Computed values

With r2SCAN+rVV10, we obtain for Ba2NH in P-3m1, trigonal a compression modulus of 35 GPa. Calculations on ScCrC2 in Pmmn with GGA-PBEsol yield a compression modulus of 219 GPa. Calculations on Ba2(OH)3I in P-62m, hexagonal with r2SCAN+rVV10 yield a compression modulus of 46 GPa. Calculations on ordered inverse spinel Zn2SnO4 in P4_122, tetragonal with r²SCAN yield a compression modulus of 164 GPa. As measured, Zn2SnO4 (inverse cubic spinel, Fd-3m) has a bulk modulus of 150 GPa (300 K, high-pressure synchrotron powder XRD). Calculations on Ni4BeB4 in P-4m2, tetragonal with r²SCAN yield a compression modulus of 238 GPa. With r²SCAN, we obtain for CaTi3N4 in R-3m, rhombohedral a compression modulus of 239 GPa. Calculations on hexagonal InGaO3 with r²SCAN yield a compression modulus of 198 GPa. Calculations on K3NbO4 in P6_3mc, hexagonal with r²SCAN yield a compression modulus of 32 GPa. Calculations on ordered Sn0.5Si0.5F3 in P1, triclinic with r²SCAN yield a compression modulus of 28 GPa. Calculations on SrZnO2 in P3_121, trigonal with r²SCAN yield a compression modulus of 102 GPa. With r²SCAN, we obtain for Nb2Co2GaSb in P-4m2, tetragonal a compression modulus of 177 GPa. Calculations on K2NiF5 in P2_12_12_1, orthorhombic with r2SCAN+U yield a compression modulus of 40 GPa.